First-principles data

| compound | symmetry | case | expt. | theory | result |
|---|---|---|---|---|---|
| Ag4CdGe2S7 | Cc, monoclinic | Cl-for-S substitution (site 6 of 7), 1/14 substitution | - | GW (G₀W₀@r²SCAN) | theoretical widest gap near the Fermi level 0.915 eV; theoretical gap between filled and empty levels 0.915 eV |
| MgTa2O6 | P42/mnm | Ru substituting for Ta, 1 in 8 | MgTa2O6 (P42/mnm): optical gap 4.28 eV (at an unstated temperature, from the absorption edge in transmission, on a single crystal) | DD-RSH-CAM | theoretical widest gap near the Fermi level 3.817 eV; theoretical gap between filled and empty levels 3.817 eV; net spin moment of the cell 3 μB; largest spin moment on one atom 2.038 μB |